Simulation summary

When CuV2O6 (P-1) is measured, the ordered moment is 0.72 μB (for Cu, assuming one of two possible magnetic structures, extrapolated to 0 K, by neutron diffraction, on a powder). At the r²SCAN+U level, CuV2O6 in P2_1/c, no. 14 shows a largest site-resolved magnetic moment of 0.66 Bohr magnetons, a μ_0M_s of 0.00 T and an energy gain of the FM state over the most stable alternative spin configuration of -1 meV per magnetic atom.
According to r2SCAN, CaMnPt6Al2 in I4/mmm, no. 139 has a largest site-resolved magnetic moment of 4.24 Bohr magnetons, a μ_0M_s of 0.00 T, an abs(P(E_F)) of 0.00 % and an energy gain of the FM state over the most stable alternative spin configuration of -34 meV per magnetic atom.